First-principles data

Mg3CdHf4Co6 (Pm) by HSE06 → energy of formation 0.22 eV per atom
zinc metagermanate (Amm2, no. 38) by HSE06 → energy of formation -1.65 eV per atom
CrTa₄NbGe₆ (P2/m, no. 10) by HSE06 → energy of formation 0.04 eV per atom
CsIrS₂ (P6₃/mmc, no. 194) by LDA → energy of formation -0.96 eV per atom
Ag₂AlGaS₂Te₂ (C2, no. 5) by revTPSS (remark: doubtful: it includes the strain energy of another functional's geometry) → energy of formation -0.36 eV per atom
CuAu-type copper indium disulfide by vdW-DF2 → energy of formation -0.66 eV per atom [measured: CuInS2 (I-42d): formation enthalpy = -221.7 kJ/mol]
Ba₈Cu₃Au₃Zn₂ (Fmm2, no. 42), Fmm2-type order, 100% pairs of dissimilar atoms by r²SCAN → energy of formation -0.33 eV per atom
Ta4V3W (P4/mmm) by r²SCAN → energy of formation 0.00 eV per atom